DFT results

| Compound | Symmetry | Case | Theory | Result | expt. |
|---|---|---|---|---|---|
| Pt2CrO6 | Pmn2_1 | - | r²SCAN+U | total magnetic moment per atom 0.22 μ_B/atom | - |
| GdNiSi2 | Cmcm | - | r²SCAN+rVV10 | ΔHf -0.87 eV atom⁻¹ | - |
| CLYC (CLYC) | - | - | r2SCAN meta-GGA | cell volume per atom 28.9 Å3/atom | volume 28.82 Å³/atom (diffraction) |
| NbFe2P2 | Pnma | - | r2SCAN meta-GGA | largest local moment 0.93 Bohr magnetons; μ_0M_s 0.00 T; absolute spin polarisation at the Fermi level 0.0 %; magnetic energy difference ΔE = E_other − EFM (lowest-energy other order) -8 meV per magnetic atom | - |
| gamma-TiCu | - | - | DFT (PBE) | total magnetic moment per atom 0.00 μ_B/atom | - |
| LiB2F7 | C2/m | - | r2SCAN meta-GGA | ΔHf -3.10 eV atom⁻¹ | - |
| CeThN3 | C2/m | - | r2SCAN meta-GGA | ΔHf -1.56 eV atom⁻¹ | - |
| infinite-layer SrCuO2 | - | kelvin: 600 | PBEsol+DMFT at 600 K, paramagnetic | long-time μ_loc (DMFT) 0.2 Bohr magnetons; highest DMFT-calculated instantaneous local moment along the quantization axis 0.75 Bohr magnetons | - |